Calculated properties

Within GGA-PBEsol, MgCdO2 (space group P4/mmm, no. 123) is found to have a Voigt–Reuss–Hill shear modulus of 70.46 GPa, a Young's modulus E in the Hill approximation of 182.8 GPa, a highest phonon frequency at q = 0 for the cell used in the calculation of 495.2 cm^-1, a mixing enthalpy with respect to Fm-3m CdO and Fm-3m MgO of 137.6 meV per atom, a Voigt-Reuss-Hill Poisson ratio ν_VRH of 0.298 and a longitudinal sound velocity vl (polycrystalline) of 6.361 km s⁻¹.
RuRhAl2 (space group P4/mmm) (1 + 1 superlattice) was studied in GGA-PBEsol, where its Voigt–Reuss–Hill shear modulus equals 120.1 GPa, its Young's modulus E in the Hill approximation equals 304.0 GPa, its unscreened plasma energy averaged over polarisation directions equals 5.839 eV, its intraband plasma frequency ωp (E ∥ ab) equals 5.858 eV, its c-axis Drude plasma frequency equals 5.802 eV and its mean ρ0 × λ over crystal directions equals 10.53 10⁻¹⁶ Ω m².
Within PET-MAD-S 1.6 (machine-learned potential), AuAgIn (space group F-43m, no. 216) is found to have a Voigt–Reuss–Hill shear modulus of 2.53 GPa, a Young's modulus E in the Hill approximation of 7.50 GPa, an elastic stiffness c11 of 80.89 GPa, an elastic stiffness c12 of 74.61 GPa, an elastic stiffness c44 of 2.19 GPa and a Voigt-Reuss-Hill Poisson ratio ν_VRH of 0.484.
Zr3TiN4 (space group Pm-3m, no. 221) was studied in PET-OMAD-S (machine-learned potential), where its Voigt–Reuss–Hill shear modulus equals 135.4 GPa, its Young's modulus E in the Hill approximation equals 342.0 GPa, its highest phonon frequency at q = 0 for the cell used in the calculation equals 528.3 cm^-1, its mixing enthalpy with respect to Fm-3m TiN and Fm-3m ZrN equals 51.50 meV per atom, its Voigt-Reuss-Hill Poisson ratio ν_VRH equals 0.263 and its longitudinal sound velocity vl (polycrystalline) equals 7.774 km s⁻¹.
Within GGA-PBEsol, SrZn2As2 (space group P-3m1, no. 164) is found to have a Voigt–Reuss–Hill shear modulus of 33.08 GPa, a Young's modulus E in the Hill approximation of 84.06 GPa, an elastic stiffness c11 of 123.5 GPa, an elastic stiffness c12 of 33.16 GPa and an elastic stiffness c13 of 32.30 GPa.
Within PET-OMAD-S (machine-learned potential), delafossite CuInO2 (space group R-3m, no. 166) is found to have a Voigt–Reuss–Hill shear modulus of 32.90 GPa, a Young's modulus E in the Hill approximation of 91.13 GPa, an elastic stiffness c11 of 176.2 GPa, an elastic stiffness c12 of 80.10 GPa, an elastic stiffness c13 of 101.5 GPa and an elastic stiffness c33 of 332.4 GPa.
rock-salt PbSe (space group Fm-3m, no. 225) was studied in GGA-PBE, where its Voigt–Reuss–Hill shear modulus equals 27.22 GPa, its Young's modulus E in the Hill approximation equals 68.70 GPa, its elastic stiffness c11 equals 116.7 GPa, its elastic stiffness c12 equals 13.79 GPa, its elastic stiffness c44 equals 17.26 GPa and its highest phonon frequency at q = 0 for the cell used in the calculation equals 83.70 cm^-1. As measured, PbSe (Fm-3m) has a shear modulus of 25.3 GPa (300 K, from measured sound speeds, ultrasonic pulse-echo), a Young's modulus of 64.3 GPa (polycrystal, PECS sintered, resonant ultrasound spectroscopy), a C11 of 123.7 GPa (rock salt, 298 K), a C12 of 19.3 GPa (rock salt, 298 K) and a C44 of 16.42 GPa (rock salt, 195.8 K).
KNa3Br4 (space group Pm-3m) was studied in GGA-PBEsol, where its Voigt–Reuss–Hill shear modulus equals 10.45 GPa, its Young's modulus E in the Hill approximation equals 26.57 GPa, its highest phonon frequency at q = 0 for the cell used in the calculation equals 184.4 cm^-1, its mixing enthalpy with respect to Fm-3m NaBr and Fm-3m KBr equals 32.15 meV per atom, its Voigt-Reuss-Hill Poisson ratio ν_VRH equals 0.272 and its longitudinal sound velocity vl (polycrystalline) equals 3.283 km s⁻¹.
NiAg3 (space group P-6m2, no. 187) was studied in PET-OMat-S (machine-learned potential), where its Voigt–Reuss–Hill shear modulus equals 33.35 GPa, its Young's modulus E in the Hill approximation equals 90.51 GPa, its elastic stiffness c11 equals 157.2 GPa, its elastic stiffness c12 equals 95.05 GPa, its elastic stiffness c13 equals 68.58 GPa and its elastic stiffness c33 equals 172.1 GPa.
Within MACE-MPA-0 (machine-learned potential), RbO3I (space group R3m, no. 160) is found to have a Voigt–Reuss–Hill shear modulus of 12.31 GPa, a Young's modulus E in the Hill approximation of 30.16 GPa, an elastic stiffness c11 of 44.57 GPa, an elastic stiffness c12 of 12.85 GPa, an elastic stiffness c13 of 9.86 GPa and an elastic stiffness c33 of 21.32 GPa.
zinc-blende LiI (space group F-43m) was studied in PET-OMAD-S (machine-learned potential), where its Voigt–Reuss–Hill shear modulus equals 2.06 GPa, its Young's modulus E in the Hill approximation equals 5.91 GPa, its total energy with respect to the NaCl-type structure equals 9.12 meV per atom, its Voigt-Reuss-Hill Poisson ratio ν_VRH equals 0.433, its longitudinal sound velocity vl (polycrystalline) equals 2.226 km s⁻¹ and its vt (polycrystal) equals 0.766 km s⁻¹. Experimentally, LiI (Fm-3m) has a longitudinal speed of sound of 2.846 km/s (isotropic speed). Experimentally, LiI (NaCl structure, Fm-3m) has a Young's modulus of 27.45 GPa (polycrystal, 298 K, Voigt-Reuss-Hill average of single-crystal constants, from single-crystal elastic constants) and a transverse speed of sound of 1.609 km/s (polycrystal, derived from elastic constants and density, VRH average). Experimentally, LiI (rock salt, Fm-3m) has a shear modulus of 10.89 GPa (single crystal, 295 K, Hill average of single-crystal constants, ultrasonic pulse) and a Poisson's ratio of 0.261 (single crystal, 295 K, Hill average of single-crystal constants, ultrasonic pulse).
LaLu3S4 (space group Pm-3m, no. 221) was studied in PET-OMat-S (machine-learned potential), where its Voigt–Reuss–Hill shear modulus equals 33.79 GPa, its Young's modulus E in the Hill approximation equals 90.79 GPa, its highest phonon frequency at q = 0 for the cell used in the calculation equals 345.2 cm^-1, its mixing enthalpy with respect to Fm-3m LaS and Fm-3m LuS equals 80.11 meV per atom and its Voigt-Reuss-Hill Poisson ratio ν_VRH equals 0.344.
TaNbN (space group P4/nmm, no. 129) was studied in PET-OMAD-S (machine-learned potential), where its Voigt–Reuss–Hill shear modulus equals 95.54 GPa, its Young's modulus E in the Hill approximation equals 252.2 GPa, its elastic stiffness c11 equals 365.8 GPa, its elastic stiffness c12 equals 230.8 GPa, its elastic stiffness c13 equals 142.6 GPa and its elastic stiffness c33 equals 349.3 GPa.
cubic SrCl2 (at 0.5 GPa) was studied in GGA-PBEsol, where its Voigt–Reuss–Hill shear modulus equals 15.30 GPa, its Young's modulus E in the Hill approximation equals 40.78 GPa, its elastic stiffness c11 equals 75.92 GPa, its elastic stiffness c12 equals 22.88 GPa and its elastic stiffness c44 equals 10.41 GPa. Experiment gives SrCl2 (Fm-3m) at ambient pressure a C11 of 70.2 GPa, a C12 of 17.3 GPa (195 K, ultrasonic pulse echo) and a C44 of 9.72 GPa. Experiment gives SrCl2 (fluorite, Fm-3m) at ambient pressure a shear modulus of 14.34 GPa (single crystal, 300 K, isotropic Hill average from single-crystal elastic constants, ultrasonic pulse).
Within GGA-PBEsol, rock-salt LiBr is found to have a Voigt–Reuss–Hill shear modulus of 19.06 GPa, a Young's modulus E in the Hill approximation of 46.86 GPa, an elastic stiffness c11 of 52.75 GPa, an elastic stiffness c12 of 16.97 GPa and an elastic stiffness c44 of 19.88 GPa. Experiment gives it a shear modulus of 14.7 GPa (rock salt, 300 K, Hill average of single-crystal elastic constants, ultrasonic pulse), a Young's modulus of 37.67 GPa (NaCl structure, polycrystal, 298 K, Voigt-Reuss-Hill average of single-crystal constants, from single-crystal elastic constants), a C11 of 39.4 GPa (300 K), a C12 of 18.8 GPa (single crystal, 298 K) and a C44 of 19.1 GPa (single crystal, 298 K).
PtS (space group P42/mmc) (at 12 GPa) was studied in GGA-PBEsol, where its Voigt–Reuss–Hill shear modulus equals 23.78 GPa, its Young's modulus E in the Hill approximation equals 68.62 GPa, its elastic stiffness c11 equals 257.8 GPa, its elastic stiffness c12 equals 105.9 GPa and its elastic stiffness c13 equals 205.1 GPa.
Ta3NbC4 (space group Pm-3m, no. 221) was studied in PET-MAD-S 1.6 (machine-learned potential), where its Voigt–Reuss–Hill shear modulus equals 136.5 GPa, its Young's modulus E in the Hill approximation equals 346.9 GPa, its elastic stiffness c11 equals 601.4 GPa, its elastic stiffness c12 equals 77.15 GPa, its elastic stiffness c44 equals 85.40 GPa and its Voigt-Reuss-Hill Poisson ratio ν_VRH equals 0.271.